1. MoTe2 (P-3m1), no spin: r²SCAN+D4 volume 26.4 Å³ per atom; vs measured: MoTe2 (P63/mmc): volume = 24.96 Å³/atom (diffraction)
2. CsCuZrSe3 (Cmcm): DFT-PBE volume 27.5 Å³ per atom; vs measured: volume = 26.32 Å³/atom (153 K, diffraction)